Relaxed structures from a DFT study of C on F's site in AlF3 (R-3c)

They can include metastable forms and reference structures, such as a clean host or a free molecule. Learned potentials proposed many of the starting structures, and made any amorphous part.

A periodic cell (Al16CF47, charge +5), relaxed in r2SCAN with forces of up to 0.43 eV/Å left:
64
Lattice="-4.884 -8.4593 0 -9.768 0 0 -4.884 -2.8198 -8.323" pbc="T T T"
Al -7.298 -7.039 -8.265
F -13.866 -4.007 -7.469
F -14.171 -9.71 -7.441
F -11.388 -8.172 -7.374
F -11.718 -5.699 -7.42
F -8.8 -7.414 -7.299
F -6.989 -5.589 -7.276
F -6.401 -3.076 -7.321
F -9.347 -9.845 -7.167
F -16.117 -8.124 -7.164
F -13.721 -7.043 -7.238
F -8.868 -3.737 -7.217
F -11.413 -2.647 -7.112
Al -13.273 -5.395 -6.785
Al -9.98 -8.398 -6.365
Al -14.624 -8.395 -6.278
Al -7.37 -4.168 -6.215
C -11.443 -2.628 -5.744
F -15.653 -9.969 -5.329
F -13.276 -8.811 -5.257
F -10.189 -6.997 -5.288
F -5.82 -4.609 -5.327
F -10.807 -3.689 -5.305
F -12.68 -2.558 -5.33
F -10.757 -9.414 -5.152
F -8.437 -5.242 -5.201
F -7.716 -2.788 -5.162
F -15.051 -7.072 -5.145
F -13.175 -5.336 -5.121
Al -12.246 -9.819 -4.142
Al -9.654 -5.831 -4.058
Al -4.917 -5.563 -4.074
F -11.197 -5.977 -3.217
F -6.411 -5.791 -3.165
F -4.428 -4.066 -3.21
F -11.909 -8.409 -3.116
F -8.715 -6.945 -3.119
F -9.314 -4.364 -3.107
F -6.396 -2.425 -3.073
F -8.844 -1.772 -3.127
F -6.701 -8.436 -3.034
F -13.73 -6.605 -3.018
F -11.242 -2.631 -3.006
F -3.903 -1.54 -3.026
Al -7.228 -6.954 -2.159
Al -4.946 -2.719 -2.162
Al -2.383 -1.402 -2.157
Al -12.248 -6.998 -2.081
Al -9.698 -2.954 -2.138
F -3.24 -2.814 -1.157
F -10.566 -1.304 -1.155
F -8.108 -8.393 -1.124
F -10.739 -7.386 -1.09
F -7.883 -5.638 -1.12
F -12.564 -5.521 -1.069
F -5.691 -3.964 -1.116
F -13.282 -8.05 -0.984
F -5.899 -7.162 -1.003
F -8.27 -3.105 -1.044
F -10.661 -3.842 -0.896
F -5.344 -1.395 -0.942
Al -7.158 -4.284 -0.281
Al -9.66 -8.373 -0.109
Al -4.975 -8.298 -0.003

A periodic cell (Al16CF47, charge +4, atomic moments summing to 0.7 μB), relaxed in r2SCAN with forces of up to 0.34 eV/Å left:
64
Lattice="-4.884 -8.4593 0 -9.768 0 0 -4.884 -2.8198 -8.323" pbc="T T T"
F -11.61 -5.69 -7.408
F -13.829 -3.99 -7.353
F -14.249 -9.779 -7.284
F -11.225 -8.132 -7.277
F -8.735 -7.408 -7.297
F -6.943 -5.596 -7.267
F -6.358 -3.112 -7.344
F -9.32 -9.907 -7.18
F -16.013 -8.054 -7.2
F -13.612 -7.028 -7.2
F -8.823 -3.767 -7.189
F -11.413 -2.78 -7.082
Al -13.156 -5.37 -6.761
Al -14.533 -8.312 -6.317
Al -9.727 -8.438 -6.236
Al -7.307 -4.18 -6.229
C -11.72 -3.462 -5.987
F -5.778 -4.646 -5.299
F -10.678 -3.832 -5.307
F -13.283 -8.839 -5.228
F -8.13 -8.79 -5.175
F -10.121 -6.955 -5.236
F -12.603 -2.761 -5.245
F -7.613 -2.795 -5.162
F -10.706 -9.426 -5.119
F -15.057 -7.122 -5.099
F -13.158 -5.47 -5.09
F -8.37 -5.211 -5.147
Al -12.158 -9.845 -4.122
Al -9.615 -5.76 -4.011
Al -4.924 -5.6 -4.021
Al -7.46 -9.614 -3.81
F -11.196 -2.329 -3.267
F -11.165 -5.972 -3.181
F -4.395 -4.078 -3.235
F -11.843 -8.401 -3.12
F -6.639 -8.296 -3.101
F -8.682 -6.866 -3.062
F -6.404 -5.785 -3.084
F -9.39 -4.238 -3.099
F -8.743 -1.764 -3.148
F -13.702 -6.623 -2.973
F -6.318 -2.432 -3.008
F -3.997 -1.529 -3.003
Al -9.736 -2.765 -2.09
Al -12.191 -7.023 -2.046
Al -7.226 -6.959 -2.03
Al -4.862 -2.78 -2.049
F -5.703 -4.054 -1.137
F -3.392 -3.098 -1.085
F -10.195 -1.299 -1.14
F -8.118 -8.17 -1.046
F -10.685 -7.415 -1.045
F -5.813 -7.146 -1.001
F -12.491 -5.601 -1.014
F -7.874 -5.642 -0.993
F -10.719 -3.776 -0.998
F -8.245 -3.133 -0.987
F -13.174 -8.077 -0.947
F -5.303 -1.423 -0.879
Al -7.093 -4.311 -0.2
Al -9.562 -8.399 -0.11
Al -4.934 -8.351 -0.047
Al -2.426 -4.174 -0.001

A periodic cell (Al16CF47, charge +3), relaxed in r2SCAN with forces of up to 0.20 eV/Å left:
64
Lattice="-4.884 -8.4593 0 -9.768 0 0 -4.884 -2.8198 -8.323" pbc="T T T"
Al -7.316 -6.999 -8.314
F -11.488 -5.707 -7.512
F -14.138 -9.683 -7.352
F -13.894 -4.111 -7.382
F -11.219 -8.157 -7.306
F -8.733 -7.433 -7.289
F -6.975 -5.602 -7.255
F -6.366 -3.122 -7.319
F -9.335 -9.938 -7.158
F -15.974 -8.04 -7.223
F -13.475 -6.949 -7.18
F -8.812 -3.764 -7.192
F -11.197 -2.695 -7.072
Al -12.752 -5.039 -6.586
Al -14.45 -8.216 -6.377
Al -9.758 -8.439 -6.237
Al -7.316 -4.19 -6.216
C -11.614 -3.504 -6.015
F -10.188 -6.911 -5.264
F -5.831 -4.642 -5.25
F -12.444 -2.534 -5.287
F -13.274 -8.807 -5.226
F -10.549 -3.681 -5.243
F -7.642 -2.791 -5.169
F -10.753 -9.412 -5.12
F -8.261 -8.712 -5.131
F -15.079 -7.137 -5.108
F -8.384 -5.221 -5.141
F -13.184 -5.546 -5.041
Al -12.196 -9.843 -4.123
Al -9.642 -5.755 -4.011
Al -4.945 -5.641 -4.035
Al -7.482 -9.715 -3.906
F -11.2 -5.98 -3.182
F -4.423 -4.117 -3.227
F -11.241 -2.378 -3.164
F -8.796 -1.762 -3.184
F -11.871 -8.417 -3.096
F -6.712 -8.37 -3.141
F -8.718 -6.868 -3.065
F -6.415 -5.86 -3.091
F -9.411 -4.258 -3.082
F -6.341 -2.431 -3.027
F -4.003 -1.603 -3.033
F -13.732 -6.657 -2.943
Al -9.76 -2.771 -2.082
Al -12.213 -7.033 -2.03
Al -7.249 -7.024 -2.04
Al -4.897 -2.804 -2.045
F -5.78 -4.075 -1.175
F -10.206 -1.298 -1.15
F -10.694 -7.394 -1.056
F -8.257 -3.155 -1.08
F -3.439 -3.132 -1.062
F -8.165 -8.198 -1.05
F -5.832 -7.223 -1.009
F -7.872 -5.675 -1.008
F -12.509 -5.611 -1
F -10.741 -3.784 -0.986
F -13.163 -8.099 -0.903
F -5.308 -1.405 -0.903
Al -7.176 -4.304 -0.185
Al -9.602 -8.378 -0.071
Al -4.936 -8.399 -0.021

A periodic cell (Al38CF113, charge +5), relaxed in r2SCAN with forces of up to 0.11 eV/Å left:
152
Lattice="0 0 -12.4844 7.326 9.8692 4.1615 12.21 -1.4099 -4.1615" pbc="T T T"
F 12.59 -0.033 -15.571
Al 12 1.412 -14.693
F 6.463 0.318 -13.626
F 8.833 1.106 -13.633
F 11.257 0.317 -13.527
F 11.91 2.708 -13.493
Al 5.089 0.042 -12.645
Al 9.721 -0.007 -12.542
Al 12.262 4.203 -12.49
F 10.689 -1.106 -11.477
F 8.27 -0.325 -11.507
F 5.356 1.445 -11.529
F 10.197 1.354 -11.482
F 8.363 3.147 -11.502
F 10.823 3.855 -11.471
F 15.711 3.943 -11.48
F 5.97 3.994 -11.523
F 12.706 5.648 -11.511
F 15.662 7.338 -11.452
F 18.06 8.114 -11.482
F 3.475 3.08 -11.381
F 13.256 3.117 -11.39
F 3.175 0.109 -11.219
Al 5.026 2.941 -10.56
Al 9.787 2.75 -10.472
Al 12.342 7.057 -10.452
Al 14.731 2.947 -10.433
Al 17.082 7.02 -10.41
C 3.166 0.161 -9.867
F 3.827 1.264 -9.462
F 11.388 5.899 -9.453
F 6.866 -0.01 -9.367
F 1.93 0.217 -9.442
F 13.784 1.391 -9.407
F 8.732 1.755 -9.391
F 6.224 2.417 -9.385
F 11.256 2.413 -9.422
F 4.5 4.172 -9.374
F 9.343 4.176 -9.419
F 6.404 5.94 -9.373
F 13.732 6.716 -9.391
F 16.679 8.44 -9.397
F 11.717 -0.068 -9.296
F 14.203 4.204 -9.329
F 16.132 5.928 -9.341
F 8.821 6.687 -9.339
F 11.836 8.446 -9.321
Al 9.989 5.523 -8.565
Al 4.941 5.64 -8.364
Al 7.307 1.402 -8.345
Al 12.142 1.353 -8.275
Al 14.677 5.633 -8.297
F 12.678 2.789 -7.356
F 10.228 6.949 -7.376
F 8.272 0.341 -7.296
F 5.822 1.046 -7.283
F 10.707 1.11 -7.286
F 7.679 2.869 -7.331
F 10.76 4.521 -7.341
F 5.874 4.564 -7.272
F 13.207 5.285 -7.293
F 5.414 7.035 -7.289
F 15.033 7.061 -7.275
F 8.165 8.688 -7.329
F 13.125 8.865 -7.253
F 13.18 0.304 -7.235
F 2.938 2.81 -7.16
F 15.632 4.546 -7.232
F 8.232 5.551 -7.228
F 3.404 0.229 -7.12
F 0.942 1.13 -7.146
Al 8.643 7.183 -6.786
Al 4.975 -0.145 -6.271
Al 9.707 0.012 -6.273
Al 12.236 4.186 -6.28
Al 14.639 8.472 -6.255
Al 19.363 8.45 -6.257
Al 2.423 1.402 -6.216
Al 7.183 4.14 -6.177
F 9.265 1.444 -5.264
F 11.168 3.155 -5.281
F 8.715 3.953 -5.317
F 11.762 5.658 -5.261
F 11.112 8.947 -5.263
F 6.352 -0.308 -5.216
F 11.169 -0.274 -5.236
F 1.649 -0.061 -5.248
F 4.065 1.443 -5.238
F 6.193 3.054 -5.206
F 13.598 3.833 -5.15
F 16.63 5.621 -5.153
F 18.541 7.35 -5.169
F 13.521 7.406 -5.248
F 6.386 8.077 -5.235
F 16.049 8.102 -5.208
F 14.22 1.362 -5.129
F 3.847 3.945 -5.13
F 6.863 5.61 -5.149
F 8.741 7.294 -5.111
Al 9.707 2.873 -4.275
Al 12.099 -1.377 -4.239
Al 14.654 2.784 -4.119
Al 4.821 2.863 -4.057
Al 12.354 6.826 -4.071
Al 17.055 7.039 -4.139
Al 7.233 7.026 -4.015
F 7.817 0.035 -3.206
F 5.837 1.703 -3.16
F 10.655 1.77 -3.206
F 8.269 2.583 -3.24
F 10.178 4.269 -3.229
F 10.797 6.728 -3.233
F 12.638 8.35 -3.171
F 2.874 -0.007 -3.08
F 3.403 2.484 -3.053
F 5.314 4.244 -3.08
F 15.118 4.153 -3.067
F 13.258 5.783 -3.069
F 8.312 6.001 -3.056
F 15.623 6.69 -3.113
F 5.802 6.757 -3.07
F 7.743 8.489 -3.08
F 17.491 8.472 -3.143
F 13.269 2.349 -3.008
Al 7.389 1.453 -2.19
Al 9.819 5.645 -2.113
Al 2.407 1.385 -2.022
Al 4.848 5.632 -2.01
Al 14.722 5.583 -2.022
F 6.941 2.829 -1.106
F 8.848 4.576 -1.074
F 11.274 5.242 -1.125
F 6.361 5.329 -1.073
F 16.185 5.312 -1.053
F 9.452 7.118 -1.09
F 16.1 8.768 -1.07
F 1.417 0.306 -0.976
F 3.875 1.004 -1.003
F 3.879 4.514 -0.99
F 13.739 4.492 -0.985
F 14.229 7.028 -1.044
F 11.315 8.777 -0.955
Al 7.415 4.254 -0.086
Al 14.705 8.445 -0.013
Al 9.869 8.422 0.061
F 7.842 5.655 0.998
F 5.886 7.368 1.032
F 8.365 8.13 0.975
F 13.261 8.185 1.029
F 10.826 7.361 1.101
Al 7.336 7.039 2.003
F 6.919 8.447 3.06

A periodic cell (Al38CF113, charge +4, atomic moments summing to 0.7 μB), relaxed in r2SCAN:
152
Lattice="0 0 -12.4844 7.326 9.8692 4.1615 12.21 -1.4099 -4.1615" pbc="T T T"
F 12.641 -0.077 -15.576
Al 12.203 1.378 -14.58
F 6.486 0.341 -13.579
F 8.859 1.084 -13.591
F 11.289 0.291 -13.49
F 13.819 0.961 -13.511
F 11.889 2.754 -13.485
F 16.177 5.292 -13.505
Al 5.09 0.055 -12.642
Al 9.778 -0.02 -12.499
Al 12.267 4.227 -12.491
F 8.303 -0.312 -11.479
F 10.229 1.372 -11.468
F 8.365 3.159 -11.507
F 10.818 3.895 -11.465
F 5.98 4.033 -11.544
F 12.716 5.687 -11.523
F 18.063 8.134 -11.485
F 10.71 -1.115 -11.395
F 5.268 1.432 -11.445
F 13.268 3.169 -11.407
F 15.706 3.955 -11.389
F 15.675 7.374 -11.45
F 3.475 3.101 -11.349
F 3.181 0.002 -11.247
Al 5.045 3.007 -10.58
Al 9.789 2.771 -10.479
Al 12.331 7.103 -10.487
Al 17.09 7.043 -10.408
Al 14.67 2.942 -10.303
F 11.36 5.934 -9.502
F 2.004 -0.041 -9.405
F 6.877 0.018 -9.37
F 13.647 1.746 -9.383
F 8.706 1.775 -9.426
F 6.182 2.425 -9.383
F 11.189 2.48 -9.384
F 9.31 4.194 -9.427
F 13.71 6.776 -9.384
F 16.715 8.44 -9.365
F 11.739 -0.03 -9.296
F 4.486 4.172 -9.346
F 14.191 4.304 -9.316
F 6.381 5.93 -9.342
F 16.13 5.975 -9.329
F 8.788 6.682 -9.277
F 11.826 8.469 -9.32
Al 10.001 5.512 -8.578
Al 7.326 1.423 -8.346
Al 12.203 1.422 -8.319
Al 4.915 5.632 -8.295
Al 14.67 5.689 -8.29
Al 2.236 1.628 -7.935
F 3.455 0.505 -7.452
F 10.23 6.934 -7.385
F 8.125 8.64 -7.351
F 8.316 0.381 -7.304
F 13.203 0.362 -7.251
F 5.883 1.097 -7.299
F 10.755 1.124 -7.301
F 7.718 2.894 -7.349
F 12.659 2.851 -7.31
F 10.771 4.547 -7.334
F 13.194 5.363 -7.279
F 5.413 7.047 -7.274
F 15.043 7.094 -7.26
F 13.147 8.876 -7.26
F 0.84 1.098 -7.188
F 2.989 2.96 -7.223
F 5.895 4.562 -7.238
F 15.616 4.573 -7.23
F 8.254 5.498 -7.215
Al 8.622 7.137 -6.812
Al 9.752 0.034 -6.292
Al 12.255 4.241 -6.254
Al 4.919 0.033 -6.233
Al 7.243 4.135 -6.155
Al 14.656 8.497 -6.237
Al 19.411 8.402 -6.138
C 10.209 9.159 -6.004
F 6.34 -0.352 -5.253
F 11.199 -0.267 -5.256
F 8.768 3.922 -5.277
F 6.403 8.067 -5.251
F 11.28 8.812 -5.334
F 4.427 1.431 -5.218
F 9.345 1.445 -5.232
F 6.291 3.084 -5.155
F 11.223 3.199 -5.239
F 13.651 3.902 -5.166
F 11.779 5.725 -5.237
F 18.475 7.292 -5.165
F 13.55 7.448 -5.205
F 16.04 8.104 -5.178
F 14.253 1.374 -5.139
F 3.868 3.934 -5.116
F 6.884 5.611 -5.148
F 16.61 5.594 -5.138
F 8.743 7.23 -5.129
Al 12.103 -1.364 -4.253
Al 9.808 2.841 -4.206
Al 4.855 2.805 -4.094
Al 14.657 2.808 -4.135
Al 17.04 7.02 -4.124
Al 12.353 6.912 -4.03
Al 7.225 7.012 -4.009
F 7.833 0.046 -3.201
F 8.37 2.564 -3.178
F 10.227 4.285 -3.208
F 10.782 6.762 -3.22
F 12.554 8.473 -3.177
F 2.844 0.007 -3.116
F 5.911 1.735 -3.1
F 10.805 1.764 -3.138
F 13.268 2.418 -3.075
F 3.449 2.458 -3.062
F 5.297 4.232 -3.089
F 15.134 4.178 -3.074
F 8.314 5.988 -3.052
F 15.628 6.697 -3.085
F 5.786 6.751 -3.081
F 7.718 8.478 -3.118
F 17.499 8.464 -3.141
F 13.261 5.853 -3.045
Al 7.437 1.454 -2.16
Al 2.412 1.394 -2.062
Al 9.833 5.649 -2.106
Al 4.841 5.62 -2.028
Al 14.726 5.588 -2.008
F 6.967 2.833 -1.079
F 8.874 4.553 -1.078
F 6.378 5.336 -1.095
F 11.296 5.275 -1.122
F 16.117 8.801 -1.083
F 11.15 8.876 -1.121
F 1.422 0.302 -0.997
F 3.876 1.01 -0.995
F 3.902 4.504 -0.98
F 13.742 4.499 -0.996
F 9.432 7.043 -1.049
F 14.257 7.024 -1.02
F 8.707 9.506 -1.037
Al 7.438 4.275 -0.102
Al 9.779 8.468 -0.006
Al 14.714 8.475 -0.034
F 7.84 5.649 1.018
F 10.856 7.446 1.025
F 13.278 8.227 1.027
F 5.862 7.339 1.055
F 8.372 8.085 1.057
Al 7.311 7.029 2.03
F 6.883 8.449 3.068

A periodic cell (Al16CF47, charge +4, net moment 1 μB), relaxed in HSE06 with forces of up to 0.29 eV/Å left:
64
Lattice="-4.884 -8.4593 0 -9.768 0 0 -4.884 -2.8198 -8.323" pbc="T T T"
F -11.616 -5.687 -7.41
F -6.355 -3.129 -7.354
F -14.255 -9.769 -7.3
F -11.227 -8.123 -7.278
F -8.734 -7.432 -7.306
F -6.969 -5.599 -7.265
F -13.819 -3.989 -7.35
F -9.337 -9.913 -7.171
F -16.016 -8.056 -7.191
F -13.619 -7.03 -7.194
F -8.82 -3.746 -7.188
F -11.422 -2.755 -7.049
Al -13.152 -5.377 -6.762
Al -14.54 -8.32 -6.315
Al -9.731 -8.437 -6.236
Al -7.308 -4.182 -6.229
C -11.715 -3.427 -5.973
F -5.786 -4.669 -5.301
F -10.686 -3.8 -5.31
F -13.299 -8.858 -5.23
F -8.132 -8.802 -5.173
F -10.103 -6.951 -5.241
F -12.588 -2.762 -5.245
F -7.588 -2.795 -5.166
F -10.71 -9.407 -5.111
F -15.054 -7.136 -5.094
F -13.161 -5.465 -5.094
F -8.376 -5.194 -5.138
Al -12.158 -9.846 -4.12
Al -9.618 -5.758 -4.011
Al -4.922 -5.604 -4.023
Al -7.458 -9.611 -3.809
F -11.194 -2.313 -3.264
F -11.164 -5.985 -3.188
F -4.4 -4.079 -3.243
F -8.741 -1.782 -3.155
F -11.862 -8.406 -3.119
F -6.645 -8.293 -3.108
F -8.679 -6.852 -3.061
F -6.392 -5.791 -3.078
F -9.413 -4.241 -3.092
F -13.696 -6.617 -2.975
F -6.305 -2.419 -3.011
F -3.983 -1.535 -2.995
Al -9.737 -2.765 -2.087
Al -4.859 -2.783 -2.051
Al -12.191 -7.026 -2.048
Al -7.223 -6.959 -2.033
F -8.121 -8.169 -1.059
F -10.688 -7.436 -1.052
F -5.71 -4.051 -1.149
F -3.399 -3.118 -1.089
F -10.178 -1.295 -1.143
F -5.814 -7.158 -1.005
F -12.475 -5.604 -1.017
F -7.857 -5.642 -0.989
F -10.725 -3.759 -0.99
F -8.248 -3.144 -0.989
F -13.176 -8.065 -0.938
F -5.288 -1.429 -0.876
Al -7.09 -4.305 -0.201
Al -9.556 -8.4 -0.119
Al -4.934 -8.351 -0.049
Al -2.428 -4.178 -0.002

A periodic cell (Al16CF47, charge +4, net moment 1 μB), relaxed in DD-RSH-CAM with forces of up to 0.12 eV/Å left:
64
Lattice="-4.884 -8.4593 0 -9.768 0 0 -4.884 -2.8198 -8.323" pbc="T T T"
F -14.321 -9.705 -7.385
F -11.709 -5.663 -7.442
F -13.776 -3.948 -7.367
F -6.316 -3.259 -7.39
F -11.177 -8.029 -7.285
F -8.683 -7.571 -7.328
F -7.15 -5.606 -7.261
F -15.971 -7.938 -7.165
F -13.586 -7.046 -7.154
F -8.784 -3.617 -7.157
F -9.466 -9.94 -7.132
F -11.355 -2.796 -7.017
Al -13.225 -5.375 -6.788
Al -14.524 -8.318 -6.326
Al -9.739 -8.435 -6.231
Al -7.32 -4.185 -6.232
C -11.673 -3.435 -5.953
F -13.37 -8.993 -5.257
F -9.976 -6.932 -5.256
F -5.835 -4.788 -5.34
F -10.672 -3.829 -5.29
F -7.422 -2.797 -5.175
F -12.504 -2.737 -5.241
F -10.785 -9.277 -5.1
F -8.203 -8.865 -5.143
F -14.95 -7.168 -5.063
F -13.231 -5.401 -5.138
F -8.413 -5.079 -5.097
Al -12.169 -9.85 -4.123
Al -9.607 -5.749 -4.005
Al -4.923 -5.609 -4.032
Al -7.457 -9.628 -3.813
F -4.517 -4.062 -3.282
F -11.147 -2.249 -3.255
F -11.12 -6.111 -3.217
F -8.689 -1.931 -3.179
F -12.045 -8.413 -3.119
F -6.734 -8.289 -3.113
F -6.332 -5.86 -3.064
F -8.63 -6.75 -3.046
F -13.638 -6.496 -2.963
F -9.534 -4.27 -3.042
F -6.243 -2.284 -3.002
F -3.903 -1.621 -2.961
Al -9.745 -2.773 -2.084
Al -4.86 -2.785 -2.056
Al -12.191 -7.028 -2.05
Al -7.215 -6.956 -2.029
F -5.793 -3.965 -1.187
F -10.052 -1.28 -1.173
F -8.165 -8.1 -1.073
F -10.733 -7.555 -1.083
F -3.46 -3.265 -1.11
F -5.853 -7.242 -1.006
F -12.307 -5.612 -1.016
F -7.763 -5.644 -0.974
F -10.777 -3.638 -0.95
F -8.318 -3.217 -0.962
F -13.217 -7.948 -0.905
F -5.163 -1.448 -0.851
Al -7.091 -4.284 -0.199
Al -9.55 -8.385 -0.127
Al -4.937 -8.359 -0.047
Al -2.436 -4.19 0

A periodic cell (Al16CF47, charge +5), relaxed in HSE06 with forces of up to 0.20 eV/Å left:
64
Lattice="-4.884 -8.4593 0 -9.768 0 0 -4.884 -2.8198 -8.323" pbc="T T T"
Al -17.059 -7.043 -8.258
F -13.869 -4.019 -7.483
F -14.187 -9.703 -7.448
F -11.38 -8.162 -7.378
F -11.713 -5.702 -7.435
F -8.792 -7.444 -7.302
F -7.019 -5.591 -7.274
F -6.399 -3.081 -7.308
F -9.356 -9.864 -7.153
F -16.114 -8.111 -7.152
F -13.719 -7.045 -7.224
F -8.875 -3.72 -7.211
F -11.453 -2.629 -7.084
Al -13.257 -5.405 -6.796
Al -9.98 -8.41 -6.368
Al -14.63 -8.396 -6.269
Al -7.379 -4.169 -6.212
C -11.462 -2.603 -5.741
F -15.701 -9.939 -5.335
F -13.289 -8.831 -5.255
F -10.172 -7.013 -5.292
F -5.839 -4.624 -5.323
F -10.823 -3.65 -5.319
F -12.673 -2.565 -5.326
F -8.462 -5.241 -5.213
F -10.761 -9.408 -5.149
F -15.049 -7.086 -5.127
F -13.184 -5.329 -5.133
F -7.707 -2.797 -5.149
Al -12.249 -9.825 -4.14
Al -9.652 -5.849 -4.061
Al -4.919 -5.559 -4.078
F -11.191 -6.001 -3.228
F -6.402 -5.79 -3.158
F -4.429 -4.052 -3.229
F -11.933 -8.412 -3.117
F -8.701 -6.949 -3.126
F -9.323 -4.385 -3.106
F -6.377 -2.405 -3.07
F -8.841 -1.793 -3.119
F -6.706 -8.435 -3.036
F -13.72 -6.58 -3.016
F -11.231 -2.626 -2.995
F -3.883 -1.528 -3.037
Al -7.217 -6.954 -2.162
Al -4.924 -2.702 -2.172
Al -12.252 -7.002 -2.081
Al -9.693 -2.98 -2.144
Al -2.374 -1.4 -2.15
F -3.234 -2.815 -1.165
F -8.112 -8.379 -1.127
F -10.747 -7.408 -1.091
F -7.865 -5.635 -1.123
F -12.538 -5.521 -1.068
F -5.664 -3.952 -1.124
F -8.261 -3.125 -1.053
F -10.576 -1.286 -1.145
F -13.296 -8.043 -0.981
F -5.902 -7.155 -0.993
F -10.652 -3.829 -0.88
F -5.332 -1.394 -0.938
Al -7.128 -4.282 -0.299
Al -9.653 -8.372 -0.114
Al -4.989 -8.301 -0.004

A periodic cell (Al16CF47, charge +5), relaxed in DD-RSH-CAM with forces of up to 0.13 eV/Å left:
64
Lattice="-4.884 -8.4593 0 -9.768 0 0 -4.884 -2.8198 -8.323" pbc="T T T"
Al -9.893 -11.137 -8.315
Al -17.053 -7.038 -8.263
F -14.257 -9.66 -7.491
F -11.782 -5.675 -7.48
F -13.877 -4.037 -7.534
F -11.331 -8.058 -7.396
F -8.767 -7.54 -7.362
F -7.154 -5.598 -7.266
F -6.374 -3.179 -7.307
F -13.698 -7.04 -7.2
F -8.842 -3.624 -7.182
F -9.462 -9.891 -7.13
F -16.073 -8.014 -7.135
F -11.399 -2.678 -7.074
Al -13.29 -5.396 -6.806
Al -9.981 -8.403 -6.386
Al -14.611 -8.369 -6.29
Al -7.391 -4.177 -6.202
C -11.454 -2.609 -5.763
F -15.732 -9.969 -5.382
F -12.664 -2.563 -5.401
F -13.35 -8.94 -5.284
F -10.011 -7.035 -5.299
F -5.898 -4.726 -5.322
F -10.851 -3.631 -5.295
F -10.849 -9.301 -5.173
F -13.253 -5.28 -5.167
F -8.5 -5.15 -5.169
F -14.953 -7.104 -5.106
F -7.585 -2.808 -5.137
Al -12.265 -9.825 -4.148
Al -4.922 -5.563 -4.076
Al -9.627 -5.867 -4.046
F -11.141 -6.137 -3.247
F -4.528 -4.032 -3.249
F -12.094 -8.417 -3.121
F -8.643 -6.883 -3.096
F -6.336 -5.884 -3.13
F -9.424 -4.431 -3.061
F -6.319 -2.27 -3.066
F -8.807 -1.904 -3.136
F -6.736 -8.448 -2.972
F -13.659 -6.468 -3.004
F -11.206 -2.596 -2.975
F -3.835 -1.551 -2.998
Al -4.913 -2.678 -2.181
Al -12.254 -7.014 -2.075
Al -7.203 -6.972 -2.125
Al -9.706 -3.005 -2.147
Al -2.352 -1.416 -2.122
F -3.214 -2.847 -1.196
F -10.581 -1.276 -1.153
F -8.136 -8.347 -1.116
F -10.789 -7.509 -1.1
F -7.775 -5.623 -1.115
F -12.411 -5.531 -1.066
F -5.698 -3.87 -1.15
F -8.302 -3.189 -1.071
F -13.348 -7.965 -0.961
F -5.943 -7.211 -0.951
F -5.224 -1.405 -0.915
F -10.672 -3.749 -0.848
Al -7.116 -4.244 -0.32
Al -9.638 -8.362 -0.114

A periodic cell (Al16CF47, charge +4, atomic moments summing to 0.7 μB), relaxed in r2SCAN with forces of up to 0.57 eV/Å left:
64
Lattice="-4.884 -8.4593 0 -9.768 0 0 -4.884 -2.8198 -8.323" pbc="T T T"
F -11.603 -5.694 -7.404
F -13.824 -3.993 -7.379
F -14.236 -9.763 -7.299
F -11.221 -8.138 -7.277
F -8.725 -7.421 -7.29
F -6.94 -5.593 -7.272
F -6.351 -3.11 -7.347
F -9.316 -9.917 -7.182
F -16.009 -8.053 -7.211
F -13.606 -7.034 -7.199
F -8.819 -3.758 -7.19
F -11.387 -2.733 -7.043
Al -13.149 -5.373 -6.768
Al -14.54 -8.315 -6.315
Al -9.726 -8.45 -6.239
Al -7.306 -4.178 -6.235
C -11.712 -3.464 -5.976
F -5.777 -4.648 -5.303
F -10.666 -3.857 -5.295
F -13.289 -8.842 -5.227
F -8.105 -8.843 -5.182
F -10.1 -6.979 -5.229
F -8.365 -5.212 -5.156
F -12.629 -2.852 -5.248
F -7.615 -2.795 -5.166
F -10.703 -9.435 -5.119
F -15.066 -7.126 -5.097
F -13.166 -5.475 -5.09
Al -12.159 -9.847 -4.123
Al -9.618 -5.753 -4.023
Al -4.926 -5.596 -4.021
Al -7.46 -9.592 -3.773
F -11.203 -2.324 -3.276
F -11.165 -5.972 -3.19
F -4.398 -4.073 -3.233
F -8.755 -1.763 -3.161
F -11.847 -8.401 -3.126
F -6.633 -8.28 -3.082
F -8.676 -6.855 -3.07
F -6.404 -5.777 -3.079
F -9.385 -4.238 -3.095
F -13.705 -6.622 -2.975
F -6.321 -2.431 -3.006
F -4.005 -1.52 -2.99
Al -12.192 -7.018 -2.055
Al -9.733 -2.766 -2.089
Al -7.232 -6.941 -2.021
Al -4.87 -2.779 -2.043
F -10.203 -1.291 -1.152
F -5.702 -4.052 -1.132
F -3.395 -3.092 -1.081
F -8.13 -8.159 -1.048
F -13.177 -8.073 -0.954
F -10.692 -7.41 -1.05
F -5.822 -7.139 -0.993
F -12.495 -5.597 -1.02
F -7.882 -5.63 -0.988
F -10.723 -3.772 -1.005
F -8.248 -3.13 -0.986
F -5.309 -1.418 -0.878
Al -7.092 -4.305 -0.192
Al -9.575 -8.393 -0.103
Al -4.937 -8.347 -0.058
Al -2.427 -4.172 -0.004
